First-principles data

Q: What does DFT-PBE give for HfNb3 (P4/mmm)?
A: The ρ is 9.884 g/cm^3, the average nearest-neighbor distance ⟨d_NN⟩ is 2.881 Å, the cell parameter a is 3.339 Å, the length of lattice vector c is 6.890 Å and the average distance from the Nb site to its 12 nearest neighbors is 3.033 Å.

Q: What does DFT (LDA) give for SnHfSSe3 (P3m1, No. 156) (+3% biaxial strain in the (0001) plane)?
A: The calculated energy band gap is 0.32 eV.

Task: estimate the r2SCAN+D4 result for Sb (P4/mmm).
Answer: volume 29.0 Å³ per atom
In the lab, Sb (R-3m) shows a volume of 30.14 Å³/atom (diffraction).

Task: estimate the DFT-PBE result for FeTlO3 (R-3c, No. 167) (no spin).
Answer: electronic DOS in a window of about ±0.2 eV centered on the Fermi energy 1.200 states/eV per atom and energy difference E − E(FM start) 480.9 meV per Fe atom

Task: estimate the optB88-vdW result for NbSnSSe3 (P3m1).
Answer: electronic DOS in a window of about ±0.4 eV centered on the Fermi energy 0.577 states/eV per atom

Task: estimate the DFT-PBE result for Cr4Er3Ge4 (Immm, No. 71).
Answer: volume 18.4 Å³ per atom

Q: What does DFT-r2SCAN give for CuCrO2F2 (P21/m)?
A: The net magnetization is 0.43 μ_B/atom.

Q: What does DFT-r2SCAN give for TlTaS3 (Pnma)?
A: The cell parameter a is 9.335 Å, the unit-cell parameter b is 3.520 Å, the length of lattice vector c is 14.46 Å, the ρ is 6.732 g/cm^3 and the average nearest-neighbor distance ⟨d_NN⟩ is 2.511 Å.
Measurements on it find a = 9.228, b = 3.503, c = 14.209 Å (diffraction, on the paper's own axes).

Q: What does PET-OMat-S (machine-learned potential) give for La2CoIn8 (P4/mmm)?
A: The volume is 25.3 Å³ per atom.

Task: estimate the GLLB-SC result for Al2GaInN4 (Pm, No. 6) (+1.5% uniaxial strain along [100], other dimensions held).
Answer: calculated E_g^dir 2.808 eV

Q: What does DFT-PBE give for NiMn3As8 (P2/m, No. 10)?
A: The cell parameter a is 5.366 Å, the unit-cell parameter b is 2.919 Å, the length of lattice vector c is 12.18 Å and the conventional-cell β is 90.00 degrees.

Task: estimate the DFT-PBEsol result for ScInO3 (P63/mmc, No. 194).
Answer: cell parameter a 3.431 Å, length of lattice vector c 12.54 Å, ρ 5.399 g/cm^3 and average nearest-neighbor distance ⟨d_NN⟩ 2.082 Å